HSE06 predicts that Al8P7As (R3m) has a computed smallest valence-to-conduction band gap at the same k-point of 3.017 eV.
DD-r2SCANH predicts that rock-salt MgSe (Fm-3m) has a computed smallest valence-to-conduction band gap at the same k-point of 4.241 eV. When MgSe (zinc blende, F-43m) is measured, the band gap is 4.05 eV (300 K).
LDA (VWN) gives ScInN2 (R-3m) a computed smallest valence-to-conduction band gap at the same k-point of 2.590 eV.
r²SCAN predicts that tilasite (CaMgAsO4F) (at 4 GPa) has a computed smallest valence-to-conduction band gap at the same k-point of 5.308 eV.
r2SCAN+SOC predicts that ZnSnAsSb (Cc) (remark: doubtful: the gap is so narrow that the bands may be crossed or inverted) has a computed smallest valence-to-conduction band gap at the same k-point of 0.025 eV.
B3PW91 gives K2SBr6 (Fm-3m) a computed smallest valence-to-conduction band gap at the same k-point of 3.057 eV.
HSE06 gives CuIn2AsSe2 (I-4m2) (+1.5% biaxial strain in the (001) plane) a computed smallest valence-to-conduction band gap at the same k-point of 0.390 eV, an elastic strain energy of 2.760 meV/atom and a half-trace of the in-plane stress tensor (compression negative) of 1.099 GPa.
HSEsol predicts that CsK2P (Fm-3m) (on the lattice of RbK2P) has a computed smallest valence-to-conduction band gap at the same k-point of 2.106 eV.
HSE06 gives AsNO (I212121) a computed smallest valence-to-conduction band gap at the same k-point of 4.619 eV.
HSE06 predicts that Fr2AsCl5 (I4mm) has a computed smallest valence-to-conduction band gap at the same k-point of 4.361 eV.
HSE06 gives In2Al4N3P3 (P3m1) a computed smallest valence-to-conduction band gap at the same k-point of 0.318 eV.
HSE06 gives Zn3Pb2SiP6 (C2) a computed smallest valence-to-conduction band gap at the same k-point of 0.680 eV.
HSE06 gives Mg2LiInS4 (I-42m) a computed smallest valence-to-conduction band gap at the same k-point of 3.840 eV.
DD-r2SCANH gives AuPS2 (Pm) (+2% biaxial strain in the (100) plane, other dimensions held) a computed smallest valence-to-conduction band gap at the same k-point of 1.854 eV.
TASK gives NaScSe2 (P-3m1) a computed smallest valence-to-conduction band gap at the same k-point of 2.775 eV.
HSE06+D3(BJ) gives ThSe2Cl2 (C2/m) (-1.5% biaxial strain in the (001) plane) a computed smallest valence-to-conduction band gap at the same k-point of 1.971 eV, an elastic strain energy of 2.857 meV/atom and a half-trace of the in-plane stress tensor (compression negative) of -1.104 GPa.
HSE06 gives Ba5Ta4O15 (P-3m1) a computed smallest valence-to-conduction band gap at the same k-point of 4.679 eV.
HSE06 predicts that ZrGe2O6 (P-31m) (+2.25% shear strain between [11-20] and [0001]) has a computed smallest valence-to-conduction band gap at the same k-point of 5.462 eV.
r2SCAN+D3(BJ) predicts that Li2TeIBr5 (Cm) (+1% uniaxial strain along [100]) has a computed smallest valence-to-conduction band gap at the same k-point of 2.221 eV.
HSE06 gives CsPbGaCl6 (P312) a computed smallest valence-to-conduction band gap at the same k-point of 4.782 eV.
HSE06 predicts that Sr4AlGa3O10 (Fmm2) has a computed smallest valence-to-conduction band gap at the same k-point of 3.684 eV.
HISS gives ZnSnSb2 (I-42d) a computed smallest valence-to-conduction band gap at the same k-point of 0.906 eV. Experimentally, it has a band gap of 0.4 eV.
PBEsol gives Mg3BiI3 (Pm) a computed smallest valence-to-conduction band gap at the same k-point of 0.924 eV.
MN15 predicts that MgHg3S2Te2 (Pm) (+1.6% biaxial strain in the (001) plane) has a computed smallest valence-to-conduction band gap at the same k-point of 1.537 eV.